DFT results

TaSi4C5 (R3m, no. 160) / AM05 / electronic DOS in a window of about ±0.4 eV centered on the Fermi energy: 0.214 states/eV per atom
RhPtO4 (Cmmm) / GGA-PBEsol / volume per atom: 11 Å^3/atom
CoCrSi2 (P21), (001) surface, 13.6 Å film / GGA-PBEsol / magnetic moment: 0.3 μB per atom
PbSnSSe (Pmm2), Bi substituting for Se, 1 in 8 / LAK (remark: doubtful) / substitutional energy: 1.8 eV
Na2Bi2S3Te (010) (Cm, no. 8), 6.3 Å film / GGA-PBE / γ_surf: 0.5 J/m²
Ga4SbAs3 (P-43m), S substituting for As, 16.7% S / GGA-PBEsol / unit-cell parameter a: 5.808 Å / change in average atomic volume: 0.442 %
K2HgO2 (100) (I4/mmm, no. 139), 5.8 Å film / GGA-PBEsol / conduction band minimum below the vacuum level: 2.5 eV
Tl4GeSnF12 (P-3m1, no. 164), neutral interstitial Cu, 36-atom cell, from the pure elements / vdW-DF-cx (remark: doubtful: it includes the strain energy of another functional's geometry) / ΔEf: 3.9 eV
wurtzite ZnO (P63mc), (10-10) surface, 5.7 Å film / GGA-PBEsol / E_vac − E_VBM: 6.1 eV; vs experiment: ionisation energy 7.82 eV ((10-10) face)
CoNiB (Fmmm) / GGA-PBEsol / min. optical phonon freq. at Γ (imag. as negative): 147.1 cm⁻¹
magnesium oxide (001) (Pm-3n, no. 223), 9.4 Å film / HSEsol / conduction band minimum below the vacuum level: 3.4 eV; vs experiment: MgO (Fm-3m): electron affinity 1 eV
CsKBr2 (11-20) (P-3m1, no. 164), 9.4 Å film / HSE06@PBE / calculated band gap Eg: 5.2 eV
3R-InCuO2 (10-10), 5.8 Å film / GGA-PBE / calculated band gap Eg: 0.0 eV
delta-GaSe (P63mc), sheet, 4 layers / revPBE+D3(BJ) / conduction band minimum below the vacuum level: 3.8 eV; vs experiment: GaSe (phase not stated): electron affinity 3.35 eV
FeCo4Ni3 (P-4m2, no. 115) / GGA-PBEsol / unit-cell parameter a: 3.497 Å / length of lattice vector c: 6.847 Å
CdAsSe3 (R-3) / GLLB-SC / directionally averaged hole effective mass (harmonic mean): 0.754 mₑ
alpha-quartz GeO2 (P3121), (0001) surface, 7.6 Å film / PBE+D3(BJ) (remark: doubtful: it includes the strain energy of another functional's geometry) / γ_surf: 1.0 J/m²
cubic cobalt monogermanide (001), 6.8 Å film / GGA-PBEsol / WF: 4.6 eV
MoCrC2 (P63/mmc), neutral C vacancy, 32-atom cell, from the pure elements / SevenNet-0 (machine-learned potential) / ΔEf: -0.3 eV
B4Sb3As (P-43m, no. 215) / PET-OMAD-S (machine-learned potential) / incompressibility: 106 GPa
Ga2AlN3 (Cmc2_1, no. 36), Pb atom occupying an Al lattice site, 1 in 4 / MACE-MPA-0 (machine-learned potential) / substitutional energy: 5.7 eV
Cu3Sn, (0001) slab, about 9 Å thick / PW91 / electronic DOS in a window of about ±0.2 eV centered on the Fermi energy: 0.282 states/eV per atom
GeSi2C2Sn (I-4m2, no. 119), As atom occupying a Sn lattice site, 1 in 5 / DFT-LDA / substitutional energy: 0.9 eV
indium antimonide, (10-10) slab, about 12 Å thick / rVV10 / conduction band minimum below the vacuum level: 4.1 eV